First-principles data

LDA predicts that c-elemental silicon has a Hill-averaged shear modulus GH of 63.94 GPa, an aggregate Young's modulus Y (VRH) of 157.0 GPa, a single-crystal elastic constant C11 of 161.2 GPa, a single-crystal elastic constant C12 of 63.59 GPa and a single-crystal elastic constant C44 of 76.60 GPa. Experimentally, Si (Fd-3m) has a shear modulus of 68.1 GPa (isotropic-solid value), a Young's modulus of 160 GPa (roughly), a C11 of 165.78 GPa (single crystal, 298 K), a C12 of 63.9 GPa (cubic, single crystal, 298 K) and a C44 of 79.57 GPa (single crystal, 298 K).

PW91 predicts that InAlO3 (space group R-3c) has an average electron effective mass of 0.29 m0.

SevenNet-l3i5 (machine-learned potential) predicts that Fe6GaSn (space group P-6m2) has a formation energy per atom of -0.09 eV/atom.

revPBE+D3(BJ) gives Rb5AuSe3 (space group P-62m) (on the lattice of Rb5AgSe3) a computed lowest direct band-gap energy E_dir of 0.890 eV.

SevenNet-0 (machine-learned potential) gives LiMgAlF6 (space group P-31c) (remark: without LO-TO splitting) a maximum zone-center phonon frequency (no LO-TO splitting) of 630 cm^-1.

PET-OMat-S (machine-learned potential) predicts that Fe2CoPd5 (space group P4/mmm) (-0.75% biaxial strain in the (100) plane) has an average volume per atom of 14.0 Å³/atom.

PW91 gives Cs2SnClI5 (space group I4mm) a computed band-gap energy of 0.00 eV.

LAK predicts that In2GaSb3 (space group Cm) (remark: doubtful: the gap is so narrow that the bands may be inverted) has an average electron effective mass of 0.02 m0.